Calculated properties

1. ordered Ti5Ge1.5Si1.5 (P-62m), neutral Ge vacancy, 32-atom simulation cell, with respect to the elemental phases: GGA-PBEsol formation energy 4.1 eV
2. LaHf2Ir2 (I4/mmm): GGA-PBEsol lowest optical phonon at the zone centre (negative if imaginary) 77.72 cm⁻¹
3. SrMoNiP2 (I-4m2), neutral Ni self-interstitial, 25-atom simulation cell, with respect to the elemental phases: DFT-LDA (remark: doubtful: it includes the strain energy of another functional's geometry) formation energy 0.8 eV
4. CsLiSeO4 (F-43m): r²SCAN volume 19 Å³ per atom
5. HfSn2PtSe8 (Cm), sheet, 2-layer: HSE06+D3 mean distance to the nearest neighbour 2.598 Å, height between the outermost atoms 9.615 Å, mean spacing of the layers 6.372 Å
6. CdZn5SeTe5 (P3m1), neutral Cu interstitial, 36-atom cell: DFT-LDA (remark: doubtful) net spin moment of the cell 0.392 μB, largest spin moment on one atom 0.072 μB
7. CuAg3Pb2Te6 (P1): PET-MAD-S 1.6 (machine-learned potential) bulk modulus 40 GPa
8. ordered ZrRhSb0.25As0.75 (P-43m): HSE bulk modulus 163 GPa
9. CaIrO3 (R-3), (0001) surface, 14.5 Å film: HSE calculated band gap 0.0 eV; vs lab value: bulk CaIrO3 (post-perovskite, Cmcm): band gap = 0.34 eV (resistivity)
10. ZrWO4 (I41/amd), Ta substituting for Zr, 1 in 4: r²SCAN lattice constant a 4.955 Å, lattice constant c 10.08 Å, mean distance from the doped site to its 8 nearest neighbours 2.124 Å, change in volume per atom -0.847 %
11. ZrPd2In (Fm-3m), (110) surface, 4.6 Å film: r²SCAN calculated band gap 0.0 eV; vs lab value: bulk ZrPd2In (Heusler, Fm-3m): band gap = 0 eV (a metal, no gap)
12. MgHgZn4S6 (P3m1), neutral S vacancy (site 2 of 6), 36-atom simulation cell, with respect to the elemental phases: MACE-MPA-0 (machine-learned potential) formation energy 3.6 eV
13. Ca2Zn4AlSn3 (C222): r²SCAN volume 22 Å³ per atom
14. RbMnVCl6 (P312): GGA-PBEsol bulk modulus 19 GPa
15. Pb3Sn2SeTe4 (110) (I4/mmm), t_film = 9.5 Å: GGA-PBEsol surface energy 0.3 J/m²
16. CaRhGeSi2 (I4mm): GGA-PBEsol lowest optical phonon at the zone centre (negative if imaginary) 115.4 cm⁻¹
17. La2GaAl2Si3 (Pm): r²SCAN volume 21 Å³ per atom
18. CuFeCoGe2 (Pmma): r²SCAN (remark: doubtful: the cells may be in different spin or electronic states, so their differences needn't come from the stated change) bulk modulus 187 GPa
19. ordered Mg0.25Zn0.75S0.5Te0.5 (P3m1), Al dopant on a Mg site (next to 3 S and 1 Te), substituted fraction x = 1/6: HSE (remark: doubtful) calculated widest gap near the Fermi level 1.058 eV, net spin moment of the cell 0.002 μB, largest spin moment on one atom 0.002 μB
20. ordered Sn0.5Ge1.5SiN4 (C2/m): HSE calculated widest gap near the Fermi level 3.087 eV, calculated gap between filled and empty levels 3.087 eV
21. NiAs-type MgSe (P63/mmc), neutral Se vacancy, 36-site supercell, μ_Se at the Se-rich limit: PET-OMat-S (machine-learned potential) formation energy 4.2 eV
22. Y8Zn2In (C2/m): r²SCAN volume 28 Å³ per atom
23. LaTiGe (P4/nmm): HSE12s calculated band gap 0.0 eV
24. MoSnSe4 (Pmmn): r2SCAN+rVV10 density of states within about 0.4 eV of the Fermi level 0.441 states/eV per atom